First-principles data

According to r2SCANh, Zr2PtNiGe2 in P-4m2 (on the lattice of Ti2PtNiGe2) has a calculated minimum direct band gap of 1.371 eV.
According to optB86b-vdW, Mn2As in P-62m (on the lattice of Mn2P) has a density of states N(E) averaged over approximately E_F ± 0.2 eV of 0.946 states/eV per atom, a spin polarization near E_F of 50.62 % and a largest local magnetic moment (spin contribution) of 2.542 Bohr magnetons. Experimentally, unstrained Mn2As (phase not stated) has an ordered moment of 3.5 μB (for Mn, site II, neutron diffraction).
According to GGA-PBEsol, BeTeO4 in I-4 has an electron effective mass m* of 0.66 mₑ.
According to DFT-LDA, Sc7InN8 in C2/m (+2.25% uniaxial strain along [010]) has a hole conductivity effective mass (directional harmonic mean) of 0.385 mₑ.
At the r²SCAN level, HfVN2 in P4/mmm, no. 123 (remark: not the ground state; doubtful: it includes the strain energy of another functional's geometry) shows a ΔH_f of -1.65 eV/atom.
At the SCAN level, a sheet of ordered MoS1.5Se0.5 (remark: doubtful) shows an ionisation energy of 5.77 eV.
At the PET-MAD-S 1.6 (machine-learned potential) level, CdHgSe2 in P3m1 shows a lowest Γ-point phonon frequency excluding acoustic modes (imaginary reported as negative) of 31.05 1/cm.
According to GGA-PBEsol, ordered In0.5Ga0.5N in R-3m, no. 166 (remark: without LO-TO splitting) has an ω_max(Γ) of 562 1/cm.
At the PET-MAD-S 1.6 (machine-learned potential) level, ordered Nb0.5Ta0.5MoSi2 in Pmmm, no. 47 (remark: without LO-TO splitting) shows an ω_max(Γ) of 382 1/cm.
At the r²SCAN level, TaW in P2/m, no. 10 (-0.5% uniaxial strain along [100]) shows a maximum distance from Ta to its first-shell neighbors of 3.331 Å and an average lateral strain of 0.183 %.
At the r²SCAN level, Sr2HgH6 in I4/mmm, no. 139 (on the lattice of Ba2HgH6) shows a calculated minimum direct band gap of 1.744 eV.
According to GGA-PBE, rock-salt lithium bromide in Fm-3m, no. 225 has an average ε_∞ of 3.419, a long-wavelength refractive index n_∞ averaged over polarisation directions of 1.849 and a refractive index difference n_e − n_o of 0.000. Experiment gives LiBr (Fm-3m) an electronic permittivity of 3.16 and a refractive index of 1.752 (long-wavelength limit, n infinity).
According to rev-vdW-DF2, a sheet of Zr3SSe2Te3 (remark: doubtful) has a vacuum work function of 5.20 eV.
According to PBE+D3(BJ), HfSeTe in P3m1, no. 156 has a bulk modulus B_0 of 32 GPa.
At the GGA-PBE level, Ti4N4SO in Cm, no. 8 (+1.5% shear strain between [100] and [010]) shows a calculated electronic band gap of 1.78 eV.
According to PBE+U, K3Mn2ZnF9 in P4/mmm has a largest local magnetic moment (spin contribution) of 4.670 Bohr magnetons.
At the GGA-PBE level, tetragonal lead(II) titanate in P4mm, no. 99 (+1.6% uniaxial strain along [001], other dimensions held) shows an E(ε) − E(0) of 0.214 meV/atom and a longitudinal stress in uniaxial tension (+) or compression (−) of 0.712 GPa.
According to GGA-PBEsol, Mn2Fe2N in Cmmm (-0.75% uniaxial strain along [001]) has an a of 5.677 Å, a cell length b of 6.471 Å, a unit-cell edge length c of 2.733 Å, a crystal density of 7.794 g cm⁻³, an average nearest-neighbor distance of 1.872 Å and a minimum distance from Mn to its nearest neighbors of 1.937 Å.
At the PBE+D3(BJ) level, trigonal Se in P3221 (+1.2% biaxial strain in the (11-20) plane) shows a calculated minimum direct band gap of 0.396 eV. Experimentally, unstrained Se (P3221) has a smallest direct gap of 1.95 eV (at an unstated temperature).
At the GGA-PBEsol level, Zn2InAl3O8 in R-3m (at 12 GPa) shows a calculated electronic band gap of 3.05 eV.
According to r²SCAN, Sr2PdAu3Ge4 in Ibam, no. 72 (Ibam order with 25% unlike pairs) has a crystal density of 9.183 g cm⁻³, an average nearest-neighbor distance of 2.728 Å, an a of 10.28 Å, a cell length b of 12.77 Å and a unit-cell edge length c of 6.404 Å.
At the DFT-LDA level, Au4In7Sn in P-43m, no. 215 (remark: without LO-TO splitting) shows an ω_max(Γ) of 168 1/cm.
According to GGA-PBEsol, TiNbV2N4 in P3m1 (-3% biaxial strain in the (0001) plane) has a cell volume per atom of 10.3 Å^3/atom.
According to GGA-PBE, diamond (carbon) (+1% biaxial strain in the (001) plane) (remark: without LO-TO splitting) has an ω_max(Γ) of 1275 1/cm. In the lab, unstrained C (diamond, Fd-3m) shows a highest zone-centre phonon of 1332 cm⁻¹ (single crystal, T2g, Raman).